DFT results

B4PAs2Sb [Pmm2, no. 25], ε_biax = -0.5% in the (100) plane; PET-OMat-S (machine-learned potential); volume 14.3 Å3/atom
cubic PbTiO3; HSE12; volume 12.0 Å3/atom; vs experiment: PbTiO3 (P4mm): volume 12.67 Å³/atom (158 K, diffraction)
Ga5AlP4As2 [P3m1]; PET-OMat-S (machine-learned potential); volume 22.2 Å3/atom
Pd7Sb [Fm-3m, no. 225]; r²SCAN; volume 15.5 Å3/atom
RbHS [Cmcm, no. 63]; DFT-LDA; volume 22.9 Å3/atom
Cd2Hg3Te5 [R3m, no. 160], ε_biax = -1% in the (0001) plane; SevenNet-l3i5 (machine-learned potential); volume 36.3 Å3/atom
Cd5HgS5Se [P3m1, no. 156]; Stillinger-Weber (force field); volume 25.4 Å3/atom
Sr2CdAsSb [Cmc21, no. 36]; DFT-LDA; volume 29.2 Å3/atom
Sr2Ni2Si5Ge [Amm2, no. 38]; BEEF-vdW; volume 17.7 Å3/atom
CaMgO2 [P4/nmm, no. 129]; r²SCAN; volume 12.6 Å3/atom
Zr2WSi2 [P4/mbm, no. 127]; vdW-DF-cx; volume 16.8 Å3/atom
CsSrBiBr6 [P312]; GGA-PBEsol; volume 43.7 Å3/atom
Cu2ZnBr4 [P-42m]; PET-OMat-S (machine-learned potential); volume 26.2 Å3/atom
FePt2Ni [P4/mmm], -0.5% biaxial strain in the (001) plane; HSE03; volume 13.7 Å3/atom
InTe [C2/m, no. 12]; r2SCAN+D3(BJ); volume 36.1 Å3/atom; vs experiment: InTe (Fm-3m): volume 29.22 Å³/atom (diffraction)
LaMgGa2Al [I-4m2, no. 119]; DFT-LDA; volume 20.3 Å3/atom
V2Te [P4/nmm, no. 129]; HSE06+D3(BJ); volume 16.4 Å3/atom
SrCd3O4 [Pm-3m, no. 221]; vdW-DF-C09; volume 14.0 Å3/atom
ZnSiSb2 [Pna21, no. 33]; r²SCAN; volume 27.5 Å3/atom
RuCu2Al [F-43m, no. 216]; HSE12s; volume 12.6 Å3/atom
Ta2ZrV2N5 [P3m1]; AM05; volume 10.0 Å3/atom
Sc2InAlN4 [Pm, no. 6]; HSE; volume 13.4 Å3/atom
Pb2CdI6 [P-31m, no. 162], at 6 gigapascals; r2SCAN+rVV10; volume 33.2 Å3/atom
BaSr2Mg2O5 [C2/m, no. 12]; HSE; volume 14.8 Å3/atom
FeNi3Al4 [P4/mmm, no. 123], ε_biax = -1.2% in the (100) plane; SCAN+rVV10; volume 11.4 Å3/atom
InGa4As2Sb3 [Imm2, no. 44]; GGA-PBEsol; volume 27.2 Å3/atom
Y2Pt2Te [P-6m2, no. 187]; DFT-LDA; volume 24.4 Å3/atom
Rb2ZrBr6 [Fm-3m, no. 225]; GGA-PBEsol; volume 33.2 Å3/atom
Pb6CdS7 [I4/mmm]; GGA-PBEsol; volume 25.0 Å3/atom
Hg2CuSbS4 [I-42m, no. 121]; HSE; volume 24.9 Å3/atom
AlB2N3 [P3m1, no. 156], ε_biax = +1% in the (11-20) plane; DFT-LDA; volume 7.3 Å3/atom
VWGe2Si2 [P4mm]; PET-OMAD-S (machine-learned potential); volume 13.8 Å3/atom